Simulation summary

compound	symmetry	case	theory	result	experiment
trigonal BaSi2	P-3m1	-1.5% biaxial strain in the (11-20) plane	PET-OMat-S (machine-learned potential)	energy relative to the unstrained cell 3.214 meV/atom; mean in-plane stress, positive in tension -1.284 GPa	-
titanium dioxide (TiO$_2$)	Fd$\bar{3}$m	-	rev-vdW-DF2	volume 24.6 Å³/atom	TiO2 (P42/mnm): volume 10.41 Å³/atom (diffraction)
ScPt$_2$Cd	P4/mmm	-	PET-OMAD-S (machine-learned potential)	volume 17.0 Å³/atom	-
CsRbCa2As2	P4mm	-	r2SCAN+D3(BJ)	calculated band gap 1.77 eV	-
CsAsCl6	F-43m	-	PET-OMat-S (machine-learned potential)	volume 37.0 Å³/atom	-
Ta$_6$NiPt	Pm$\bar{3}$	-	r²SCAN	density of states within about 0.2 eV of the Fermi level 0.955 states/eV per atom	-
Zr$_5$Sb$_4$	P6$_3$/mcm	ε$_{biax}$ = -2% in the (11$\bar{2}$0) plane	PBEsol	volume 21.1 Å³/atom	-
Zr$_3$Co$_2$Ga$_3$	P$\bar{6}$2m	-	PBEsol	formation energy -0.57 eV/atom	-
Pt$_5$NiAg$_4$	P4/mmm	-	WC	calculated band gap 0.00 eV	-
YCuSe2	C2/m	-	HSE06	formation energy -1.47 eV/atom	-
Nb2V2Pt	P2/m	-	TASK	calculated band gap 0.00 eV	-
Ga$_4$Al$_2$PSb$_5$	P3m1	uniaxial strain ε = +1.5% along [1$\bar{1}$00]	HSEsol	calculated band gap 0.29 eV	-
Al$_2$B$_6$N$_5$P$_3$	P3m1	-	r2SCAN0	onset of strong absorption (10 per μm) 5.101 eV; reflectance at 589 nm 17.77 %; refractive index at 589 nm 2.457; extinction coefficient at 589 nm 0.000; refractive index at 193 nm 3.091; extinction coefficient at 193 nm 0.525	-
KGaOS	Pmm2	keeping the KGaOSe lattice	PBEsol	calculated band gap 0.00 eV	-
LiGeNO	Pmmn	-	MACE-MPA-0 (machine-learned potential)	shear modulus (Hill average) 98.90 GPa; Young's modulus (Hill average) 235.6 GPa; Poisson's ratio (Hill average) 0.191; longitudinal speed of sound in a polycrystal 7.232 km/s; transverse speed of sound in a polycrystal 4.469 km/s; elastic Debye temperature 700.7 K	-
SBr$_3$	Cm	-	r2SCAN+D3(BJ)	formation energy -0.17 eV/atom	-